AlB2-type ZrB2 (space group P6/mmm), -3.6% biaxial strain in the (0001) plane by PET-MAD-S 1.6 (machine-learned potential) (remark: without LO-TO splitting) -> top optical phonon 796 cm-1
CoPdPt (space group I4mm, no. 107) by MACE-MPA-0 (machine-learned potential) (remark: without LO-TO splitting) -> top optical phonon 215 cm-1
CdI2-type HfSe2, under 2 GPa pressure by PBE+D3(BJ) (remark: without LO-TO splitting) -> top optical phonon 227 cm-1
HgI4Zn (space group P-4m2, no. 115), under biaxial strain of +2.4% in the (001) plane by PBE+D3(BJ) (remark: without LO-TO splitting) -> top optical phonon 187 cm-1
Sn2GeSe6, sheet, +6% biaxial strain in its plane by DFT-PBE (remark: without LO-TO splitting) -> top optical phonon 238 cm-1
HfSe4Zr (space group P-4m2, no. 115) by r2SCAN+D3(BJ)+SOC (remark: without LO-TO splitting) -> top optical phonon 244 cm-1
Al3InN4 (space group P-43m), at 4.5 GPa by DFT-PBE (remark: without LO-TO splitting) -> top optical phonon 683 cm-1
MoP (space group P-6m2, no. 187), -3% axial strain in the [11-20] direction by DFT-r2SCAN (remark: without LO-TO splitting) -> top optical phonon 417 cm-1; vs lab value: unstrained MoP (P-6m2): highest zone-centre phonon 409 cm⁻¹ (single crystal, Raman at room temperature)
Zn2SeS (space group P-4m2), +2% biaxial strain in the (001) plane by PBE+D3(BJ) (remark: without LO-TO splitting) -> top optical phonon 284 cm-1
AlBGa2Sb4 (space group Pm, no. 6) by MACE-MPA-0 (machine-learned potential) (remark: without LO-TO splitting) -> top optical phonon 433 cm-1
O5TaW (space group Amm2, no. 38) by PET-OMat-S (machine-learned potential) (remark: without LO-TO splitting) -> top optical phonon 851 cm-1
BF4Rb (space group P4/mbm, no. 127) by DFT-PBE (remark: without LO-TO splitting) -> top optical phonon 1298 cm-1